DFT results

| Crystal | Space group | System | experimental value | Method | Remark | Mean atomic volume [Å3/atom] |
|---|---|---|---|---|---|---|
| PbZnS$_{2}$ | P-6m2, hexagonal | under an applied pressure of 0.5 GPa | - | rev-vdW-DF2 | - | 27.5 |
| WMoN2 | P-3m1 | -0.5% biaxial strain in the (0001) plane | - | SevenNet-l3i5 (machine-learned potential) | - | 10.2 |
| Y4BiAsO4 | C2/m | -4.5% uniaxial strain along [010] | - | PBEsol | - | 18.4 |
| B2 PdAl | Pm-3m | at 10 GPa | - | revPBE | - | 13.9 |
| Fe$_{6}$GaBi | P-6m2, hexagonal | - | - | PBE | - | 13.8 |
| LiNbO3-type InFeO3 | R3c | -1% biaxial strain in the (11-20) plane | unstrained InFeO3 (P63/mmc): volume 11.67 Å³/atom (296 K, diffraction) | SevenNet-l3i5 (machine-learned potential) | not the ground state | 11.7 |
| Na$_{2}$GeO$_{2}$ | P2$_{1}$2$_{1}$2$_{1}$, orthorhombic | - | - | SevenNet-l3i5+D3(BJ) (machine-learned potential) | - | 14.6 |
| Ga$_{2}$AlAs$_{3}$ | Imm2, orthorhombic | - | - | PBEsol | - | 22.8 |
| FeCo$_{2}$CSn | P4/mmm, tetragonal | under biaxial strain of -0.75% in the (001) plane | - | PBE | - | 11.4 |
| HfTi3Si4 | Pm | +2% biaxial strain in the (001) plane | - | PBEsol | - | 15.5 |
| Pt2MnGa | Fm-3m | - | - | PET-OMat-S (machine-learned potential) | - | 15.0 |
| YAlO$_{3}$ | R-3c, rhombohedral | under biaxial strain of -0.5% in the (0001) plane | unstrained YAlO3 (P63/mmc): volume 12.34 Å³/atom (diffraction) | MACE-MPA-0 (machine-learned potential) | - | 10.3 |
| Ti$_{4}$H$_{5}$ | P-42m, tetragonal | under biaxial strain of +1.5% in the (001) plane | - | CHGNet 0.3.0 (machine-learned potential) | - | 9.1 |
| BaCaRuO$_{4}$ | I4mm, tetragonal | - | - | PBEsol | - | 13.6 |
| AgIn$_{4}$ | Ccce, orthorhombic | - | - | MACE-MPA-0 (machine-learned potential) | - | 25.9 |
| Cu$_{2}$InAlO$_{4}$ | C2/m, monoclinic | under biaxial strain of +1% in the (010) plane | - | PET-OMat-S (machine-learned potential) | - | 12.3 |